Calculated properties

Within HSE06, NbSnS3Se (P3m1) is found to have a density of states within about 0.2 eV of the Fermi level of 0.321 states/eV per atom. Ga3Ag2Ca (P6/mmm, No. 191) was studied in AM05, where its density of states within about 0.2 eV of the Fermi level equals 0.285 states/eV per atom. Within GW (G0W0@PBEsol), LiNCO (R-3) is found to have a calculated smallest direct gap of 8.177 eV. Ga3In3N5As (P3m1, No. 156) was studied in SevenNet-0 (machine-learned potential), where its elastic constant C44 equals 29.79 GPa, its Poisson's ratio (Hill average) equals 0.330, its Vickers hardness (empirical estimate) equals 4.918 GPa, its longitudinal speed of sound in a polycrystal equals 4.579 km/s, its transverse speed of sound in a polycrystal equals 2.308 km/s and its elastic Debye temperature equals 307.0 K. Within PBEsol, Zn4S2SeTe (C2) (remark: doubtful: it relaxed to a cell whose proportions differ from the given one's by over 8%) is found to have a calculated band gap of 1.43 eV. TaWHf2C4 (C2/m) was studied in vdW-DF3-opt1, where its calculated band gap equals 0.00 eV. Ni4SrBa3O8 (Imm2, No. 44) (+1% [001] uniaxial strain) was studied in PBEsol (remark: doubtful: the gap is so narrow that the bands may be inverted), where its electron effective mass equals 1.95 electron masses. CrMo6Ta (Cmmm, No. 65) was studied in HISS, where its volume equals 15.2 Å³ per atom. Within HSE06, In2PdNi (Pmm2, No. 25) (biaxially strained by -0.5% in the (001) plane) is found to have a density of states within about 0.4 eV of the Fermi level of 0.284 states/eV per atom, an energy relative to the unstrained cell of 0.435 meV/atom and a mean in-plane stress, positive in tension of -0.952 GPa. bcc elemental sodium was studied in LDA, where its volume equals 33.3 Å³ per atom. In experiments on it, the volume is 37.98 Å³/atom (78 K, diffraction). Within mBJ, Pb2Sb2Te3S2 (Cm) is found to have a calculated smallest direct gap of 0.511 eV. LaSb (P4/mmm) was studied in WC, where its density of states within about 0.2 eV of the Fermi level equals 0.854 states/eV per atom and its mean Fermi velocity equals 3.313 10⁵ m/s.